Simulation summary

ordered Cd₀.₅Zn₀.₅O (Cm, monoclinic) was studied in PBE, where its volume equals 14.4 Å³ per atom.

Within PET-OMat-S+D3(BJ) (machine-learned potential), ZrGeO₄ (I4₁/a, tetragonal) is found to have a volume of 10.6 Å³ per atom. When it is measured, the volume is 10.41 Å³/atom (diffraction).

Within PBEsol, CdAg (P4/mmm) is found to have a volume of 18.1 Å³ per atom. In experiments on CdAg (Pm-3m), the volume is 18.46 Å³/atom (diffraction).

ordered Hf₀.₅Zr₀.₅N (C2/m, monoclinic) was studied in PET-OMat-S (machine-learned potential), where its volume equals 11.9 Å³ per atom.

Within rVV10, AgCdSb₃ (I4mm, tetragonal) is found to have a volume of 27.2 Å³ per atom.

Within PET-OMat-S (machine-learned potential), KC (Immm, orthorhombic) is found to have a volume of 26.9 Å³ per atom. In the lab, KC (C2/m) shows a volume of 32.07 Å³/atom (diffraction).

ordered Cs₀.₅Rb₀.₅O (Imm2, orthorhombic) was studied in PBEsol, where its volume equals 23.6 Å³ per atom.

Within MACE-MPA-0 (machine-learned potential), ordered Cd₀.₅Zn₀.₅S (R3m, rhombohedral) is found to have a volume of 23.1 Å³ per atom.

Within MACE-MPA-0 (machine-learned potential), Ga₄Al₂P₃SbAs₂ (Cm, monoclinic) is found to have a volume of 23.2 Å³ per atom.

W (Im-3m) was studied in PBE, where its volume equals 16.1 Å³ per atom. In experiments on it, the volume is 15.85 Å³/atom (diffraction).

Within PBE, GaAlNAs (P3m1, trigonal) is found to have a volume of 17.1 Å³ per atom.

Within MACE-MPA-0+D3(BJ) (machine-learned potential), Sn₄S₃O₅ (P1, triclinic) is found to have a volume of 15.5 Å³ per atom.

Within MACE-MPA-0 (machine-learned potential), LaAlGe (I4₁md, tetragonal) is found to have a volume of 23.6 Å³ per atom. In the lab, it shows a volume of 23.23 Å³/atom (diffraction).

zincblende CdS was studied in PBE+D3(BJ), where its volume equals 25.3 Å³ per atom. As measured, CdS (F-43m) has a volume of 24.81 Å³/atom (diffraction).

Ti₂NbVGe₈ (C222, orthorhombic) was studied in PBEsol, where its volume equals 15.3 Å³ per atom.

SrGa₂Al₂ (C2/m, monoclinic) was studied in PET-OMat-S (machine-learned potential), where its volume equals 22.1 Å³ per atom.

Within rVV10, In2SeS (P63mc) is found to have a volume of 29.1 Å³ per atom.

Li₂VBiO₆ (R3, rhombohedral) was studied in PET-MAD-S 1.6 (machine-learned potential), where its volume equals 10.9 Å³ per atom.

Within PBEsol, ordered Hf₀.₂₅Ti₀.₇₅O₂ (Immm, orthorhombic) is found to have a volume of 10.8 Å³ per atom.

Ba₃Pd₆P₃Sb₂As (Cm, monoclinic) was studied in PBEsol, where its volume equals 21.9 Å³ per atom.

face-centered cubic Th was studied in PET-OMat-S (machine-learned potential), where its volume equals 31.8 Å³ per atom. As measured, it has a volume of 32.86 Å³/atom (diffraction).

tetragonal SrHfO₃ was studied in MACE-MPA-0 (machine-learned potential), where its volume equals 13.9 Å³ per atom.

ordered Ge₀.₅Si₀.₅O₂ (C2, monoclinic) was studied in PBE+D3(BJ), where its volume equals 15.3 Å³ per atom.

Within PET-MAD-S 1.6 (machine-learned potential), CuZn₂InSe₄ (Fmm2, orthorhombic) is found to have a volume of 23.6 Å³ per atom.

ordered Al₀.₂₅Ga₀.₇₅N (Pm-3m, cubic) was studied in MS2, where its volume equals 9.3 Å³ per atom.

Within PBEsol, Ga₃Sb₂P (Imm2, orthorhombic) is found to have a volume of 25.4 Å³ per atom.

Within PBEsol, PtNiGe₂ (Pmc2₁, orthorhombic) is found to have a volume of 14.6 Å³ per atom.

Ti2Ni2GeSi (Pmn21) was studied in LDA, where its volume equals 12.8 Å³ per atom.

SbI3Cl8 (P-1) was studied in PBE+D3(BJ), where its volume equals 31.7 Å³ per atom. Experiment gives it a volume of 31.29 Å³/atom (diffraction).

Fe2Ni3 (Immm) was studied in EAM (force field), where its volume equals 11.2 Å³ per atom.

α-Ti was studied in PBE, where its volume equals 17.3 Å³ per atom. As measured, it has a volume of 17.66 Å³/atom (diffraction).

ordered AlP₀.₅Sb₀.₅ (P3m1, trigonal) was studied in PBEsol, where its volume equals 24.6 Å³ per atom.